| crystal | space group | case | functional | remark | result | experimental value |
|---|---|---|---|---|---|---|
| As | - | two-dimensional crystal, +3% uniaxial strain in its plane, at right angles to a shortest lattice vector | DFT-PBEsol | - | hole mass (harmonic mean over directions) 0.072 m_e; energy relative to the unstrained cell 1.153 meV/atom; uniaxial stress, positive in tension 0.303 N/m | - |
| GeSnSi4N8 | P1 | +2.4% uniaxial strain along [100], other dimensions held | GFN1-xTB (tight binding) | doubtful | hole mass (harmonic mean over directions) 3.033 m_e | - |
| Pb3VPO8 | R3m | - | DFT (LDA) | - | hole mass (harmonic mean over directions) 1.777 m_e | - |
| Ag2CdMnCl6 | R3 | - | DFT-PBEsol | doubtful | hole mass (harmonic mean over directions) 1.660 m_e | - |
| GaAlN2 | P3m1 | - | DFT (LDA) | - | hole mass (harmonic mean over directions) 0.667 m_e | - |
| Cu2AlGaO4 | Imm2 | - | DFT-PBEsol | doubtful | hole mass (harmonic mean over directions) 2.210 m_e | - |
| Al2O3 | R3m | - | DFT-PBEsol | - | hole mass (harmonic mean over directions) 0.766 m_e | - |
| Al2ScN3 | P3m1 | +4.5% uniaxial strain along [1-100] | DFT (r2SCAN) | doubtful | hole mass (harmonic mean over directions) 2.861 m_e | - |
| GeSi2C3 | P63mc | - | DFT-PBEsol | - | hole mass (harmonic mean over directions) 0.587 m_e | - |
| Sn2ScTaO6 | Fm-3m | - | DFT-PBEsol | - | hole mass (harmonic mean over directions) 0.370 m_e | - |
| MgZnO2 | P-6m2 | -0.75% biaxial strain in the (10-10) plane | r²SCAN+D3(BJ) | - | hole mass (harmonic mean over directions) 1.014 m_e; energy relative to the unstrained cell 0.851 meV/atom; mean in-plane stress, positive in tension -1.393 GPa | - |
| MoSeS | P-6m2 | +1.5% biaxial strain in the (0001) plane | DFT (LDA) | - | hole mass (harmonic mean over directions) 0.726 m_e | - |
| cubic perovskite PbSnO3 | Pm-3m | +2% uniaxial strain along [001], other dimensions held | DFT-PBEsol | doubtful | hole mass (harmonic mean over directions) 1.450 m_e | - |
| zinc-blende InP | F-43m | - | DFT-PBE | - | hole mass (harmonic mean over directions) 0.101 m_e | hole mass 0.6 m_e (zincblende) |
| SiSe2 | Ibam | -2.4% uniaxial strain along [001] | r²SCAN+D3(BJ) | - | hole mass (harmonic mean over directions) 1.322 m_e; energy relative to the unstrained cell 4.825 meV/atom; uniaxial stress, positive in tension -2.198 GPa | - |
| MnZrO3 | R3c | -3% biaxial strain in the (0001) plane, other dimensions held | DFT (r2SCAN) | doubtful | hole mass (harmonic mean over directions) 5.827 m_e | - |
| Ba3SnTi2O9 | Cmmm | - | DFT-PBEsol | doubtful | hole mass (harmonic mean over directions) 1.168 m_e | - |
| α-PbO2-type SnO2 | - | - | GLLB-SC | doubtful | hole mass (harmonic mean over directions) 1.739 m_e | - |
| In3GaSe4 | - | sheet, +4.8% uniaxial strain in its plane, at right angles to a shortest lattice vector, other dimensions held | DFT-PBE | doubtful | hole mass (harmonic mean over directions) 2.037 m_e | - |
| Cd3Zn5S8 | P3m1 | - | PBEsol+D3 | - | hole mass (harmonic mean over directions) 0.536 m_e | - |
| SnGe3Se4 | Pm | -1.2% uniaxial strain along [010] | DFT (LDA) | - | hole mass (harmonic mean over directions) 0.359 m_e | - |
| BaGeO2 | - | sheet | rev-vdW-DF2 | - | hole mass (harmonic mean over directions) 2.037 m_e | - |
| BaSrHf2O6 | P4/mmm | +2% biaxial strain in the (001) plane | revTPSS | doubtful | hole mass (harmonic mean over directions) 1.253 m_e | - |
| Li4TaBiNb2O12 | R3 | +3% uniaxial strain along [0001] | DFT-PBEsol | doubtful | hole mass (harmonic mean over directions) 1.982 m_e | - |
| In2ScBN4 | Cm | - | DFT (LDA) | - | hole mass (harmonic mean over directions) 0.305 m_e | - |
| CrO3 | Ama2 | +3% uniaxial strain along [100] | PBE+D3(BJ) | doubtful | hole mass (harmonic mean over directions) 2.430 m_e | - |
| Cs2AgBiBr6 | Fm-3m | - | GLLB-SC | - | hole mass (harmonic mean over directions) 0.396 m_e | - |
| CsReS4 | I41/amd | - | DFT-PBE | - | hole mass (harmonic mean over directions) 1.154 m_e | - |
| hexagonal CsMgCl3 | P63/mmc | +1.5% uniaxial strain along [0001] | DFT (LDA) | - | hole mass (harmonic mean over directions) 1.545 m_e; energy relative to the unstrained cell 1.045 meV/atom; uniaxial stress, positive in tension 0.858 GPa | - |
| HfGeO4 | P-4m2 | at 8 GPa | DFT (r2SCAN) | doubtful | hole mass (harmonic mean over directions) 1.574 m_e | - |
| LaPb2TaO6 | C2/m | -1.5% biaxial strain in the (001) plane | DFT-PBEsol | - | hole mass (harmonic mean over directions) 0.836 m_e; energy relative to the unstrained cell 3.298 meV/atom; mean in-plane stress, positive in tension -2.244 GPa | - |
| cubic CsPbBr3 | Pm-3m | - | DFT (r2SCAN) | - | hole mass (harmonic mean over directions) 0.178 m_e | CsPbBr3 (Pnma): hole mass 0.26 m_e (angle-resolved photoelectron spectroscopy) |